Calculated properties

With GGA-PBEsol, we obtain for SnNi2Sb (No. 187) a minimum optical phonon frequency ω_min at the Γ point (imaginary modes negative) of 139.5 1/cm, a phonon resistivity ρph perpendicular to c at T = 300 K of 6.168 micro-ohm cm, a c-axis electron-phonon resistivity at 300 K of 14.39 micro-ohm cm, an e-ph coupling constant of 0.253 and an electron MFP at 300 K of 13.52 nm.
Calculations on Zn3AgKO4 (No. 8) with r²SCAN yield an Ag-site bond length averaged over the 4 nearest neighbours of 2.386 Å.
Calculations on Sr2SbBr (No. 166) with HSE yield a calculated smallest valence-to-conduction band gap at the same k-point of 1.589 eV.
Calculations on In3Sb2 (No. 164) with HSE (remark: doubtful: it includes the strain energy of another functional's geometry) yield a formation energy from the elements of -0.03 eV/atom.
With GGA-PBEsol, we obtain for Ga2AgCuPt4 (No. 65) a shear sound speed (polycrystalline) of 1.806 km/s and a θD from elastic constants of 249.5 K.
With GGA-PBEsol, we obtain for SnGeSe4 (No. 112) a minimum optical phonon frequency ω_min at the Γ point (imaginary modes negative) of 41.15 1/cm, a κl,avg (300 K) of 0.718 W/(m K), a 300 K lattice thermal conductivity (LTC) transverse to the c axis of 0.675 W/(m K), a lattice thermal conductivity in the c direction at 300 K of 0.803 W/(m K) and an isotropic average of the lattice thermal conductivity tensor at 300 K in the absence of isotopic disorder of 0.727 W/(m K).
With DFT-LDA, we obtain for Pd2Zr (No. 139) (constrained to the TiPd2 lattice) a N(E) within ~0.2 eV of EF of 0.593 states/eV per atom.
Calculations on CuPt4Cd3 (No. 139) with r²SCAN yield a mass density of 15.20 g/cc, a mean distance to the closest neighbouring atom of 2.777 Å, a lattice parameter along the a axis of 4.122 Å and a Cu-site bond length averaged over the 12 nearest neighbours of 2.807 Å.
Calculations on TiWRu4Al2 (P4/mmm) with LAK yield a formation energy from the elements of -0.79 eV/atom.
With r²SCAN, we obtain for SnIn4GeS2 (No. 82) a maximum zone-centre vibrational frequency of the computational cell of 232.9 1/cm and an enthalpy of mixing ΔH_mix from the I-42d end members In2SnS and In2GeS of 7.160 meV/atom.
With GGA-PBEsol, we obtain for Ti2Nb4NiRu5 (I4/mmm) a V/N of 14.8 Å³ per atom.
Calculations on Ga2NbTi3N2 (No. 156) with r²SCAN yield a mass density of 6.366 g/cc, a mean distance to the closest neighbouring atom of 2.261 Å, a lattice parameter along the a axis of 3.010 Å, a c-axis lattice parameter of 13.43 Å and a Nb-site bond length averaged over the 3 nearest neighbours of 2.192 Å.
Calculations on TiSiC2 (P3m1) (at 3 GPa) with r²SCAN (remark: without LO-TO splitting) yield a highest phonon wavenumber at q = 0 (without LO–TO splitting) of 760 1/cm.
With GGA-PBEsol, we obtain for CrMo2TaO6 (No. 146) (remark: doubtful) a V/N of 10.3 Å³ per atom.
With PET-OMat-S (machine-learned potential), we obtain for Al2PN (P4/mmm) a maximum zone-centre vibrational frequency of the computational cell of 536.8 1/cm.
With HSE, we obtain for Ca2K2I5Br (No. 38) a mass density of 3.629 g/cc, a mean distance to the closest neighbouring atom of 3.139 Å, a lattice parameter along the a axis of 11.32 Å, a unit-cell parameter b of 4.596 Å, a c-axis lattice parameter of 15.35 Å and an average distance from Br to its 2 nearest neighbors of 2.909 Å.
With GGA-PBEsol, we obtain for SnSiC (Imm2) (on the lattice of GeSiC) (remark: without LO-TO splitting) a highest phonon wavenumber at q = 0 (without LO–TO splitting) of 763 1/cm.
With GGA-PBEsol, we obtain for Zn3Hg2S2Te3 (No. 160) (ε_biax = -1% in the (10-10) plane) a minimum optical phonon frequency ω_min at the Γ point (imaginary modes negative) of 17.87 1/cm.
Calculations on KSe (Cmce) with B3LYP yield a calculated band-gap energy of 2.92 eV.
With HSE, we obtain for Al3Rh4Ti (No. 139) a V/N of 13.5 Å³ per atom.
Calculations on AlCa2Ba (No. 123) (constrained to the BaCa2Mg lattice) with r²SCAN (remark: doubtful) yield a N(E) within ~0.2 eV of EF of 1.092 states/eV per atom.
With rVV10, we obtain for Ta2WZrSe8 (P3m1) (remark: without LO-TO splitting) a highest phonon wavenumber at q = 0 (without LO–TO splitting) of 272 1/cm.
With optB88-vdW, we obtain for SnGe3O6 (R3) (at 0.5 GPa) (remark: without LO-TO splitting) a highest phonon wavenumber at q = 0 (without LO–TO splitting) of 604 1/cm.
With DSH, we obtain for delafossite AgInO2 (R-3m) (-3% uniaxial strain along [11-20]) a calculated smallest valence-to-conduction band gap at the same k-point of 3.245 eV. Experimentally, unstrained AgInO2 (3-layer polytype, R-3m) has a smallest direct gap of 3.0 eV (powder, diffuse reflectance).